Simulation summary

r²SCAN run on CaGa10O16 (R3m) finished: density = 5.67 g/cc, formation energy ΔEcp relative to the most competing phases = 52 meV/atom, crystal binding energy relative to isolated atoms = 4.94 eV atom⁻¹
r²SCAN run on Ho2Pt8B (Amm2) finished: ρph(300 K) along the best-conducting direction (r2SCAN) = 19.31 μΩ cm
r²SCAN run on SrCoSi (P4/nmm) finished: lowest principal value of ρe-ph at 300 K from r2SCAN with any correction for spin-orbit interaction = 14.83 μΩ cm
r²SCAN run on Sc4Ir2Pt (Fd-3m) finished: V/N = 19.3 A^3/atom
r²SCAN run on NbReSi (P-62m) finished: V/N = 14.8 A^3/atom
r²SCAN run on Y2MoO6 (P2/c) finished: bulk elastic modulus = 157 GPa
r²SCAN run on CuIn2PSe2 (I-4m2) finished: modulus of rigidity = 26 GPa, Young modulus = 70 GPa
HSE06 run on Ca3MgTe4 (Cmmm) finished: birefringence Δn (λ = 248 nm, HSE06 bands) = 0.153, 248 nm refractive index calculated with the HSE06 hybrid functional = 2.92
r²SCAN run on (201)-oriented Hf2Ni2Si3 surface (C2/m), nonmagnetic calculation finished: surface energy γ = 1.51 J/m²
r²SCAN run on WSi (P213) finished: V/N = 14.3 A^3/atom
r²SCAN run on Hf3Al2 (P42/mnm), (001) surface finished: surface energy γ = 2.08 J/m²
G0W0 from r2SCAN (with r2SCAN's spin-orbit coupling added) run on ordered MgSn0.5Ge0.5N2 (Pmn21) finished: minimum vertical band gap from one-shot GW with spin-orbit coupling = 3.09 eV, calculated offset of the smallest direct gap above the band gap in G0W0 with SOC = 0.00 eV
r²SCAN run on SrMg4Ge2 (P42/mnm) finished: bulk elastic modulus = 49 GPa
r²SCAN run on BaTiN2 (P4/nmm) finished: formation energy per atom = -1.52 eV atom⁻¹
r2SCAN+rVV10 run on La2ZnO4 (Cmce) finished: formation energy per atom = -3.10 eV atom⁻¹
r2SCAN+DMFT at 600 K with a fixed double counting, paramagnetic, with an assumed rate for phonons run on Fe2CoB2 (P4/mbm) finished: DMFT resistivity in the paramagnetic state at 600 K = 87 μΩ cm
HSE06 run on Rb3MnO3 (P21/c) finished: calculated VBM–CBM gap = 2.97 eV
r2SCAN+U run on (110)-oriented ZnMnSi2O6 surface (P21/c) finished: surface energy γ = 0.91 J/m²
r2SCAN+rVV10 run on (100)-oriented α-SnSe surface (Pnma) finished: valence band maximum below the vacuum level = 4.70 eV [experiment: ionisation energy 4.92 eV (orthorhombic (GeS-type, Pnma), (100) face, XPS secondary cut-off)]
HSEsol, of the electrons alone, at long wavelengths run on ordered Mg0.5Cd0.5S (I-42d) finished: birefringence = 0.002, index of refraction = 2.114
r²SCAN run on (110)-oriented Ruddlesden-Popper Ca3Ti2O7 surface finished: surface energy γ = 1.08 J/m²
HSE06 with spin-orbit coupling, on the junction's k-mesh run on chalcopyrite BeSnP2 finished: calculated band gap of the junction material with spin-orbit coupling = 1.58 eV
r²SCAN run on Mg2InSbN4 (Pc) finished: modulus of rigidity = 64 GPa, Young modulus = 164 GPa
HSE06 run on Na2Y2O(BO3)2 (P21/c) finished: calculated direct band gap = 6.22 eV, calculated band gap including spin-orbit coupling = 6.18 eV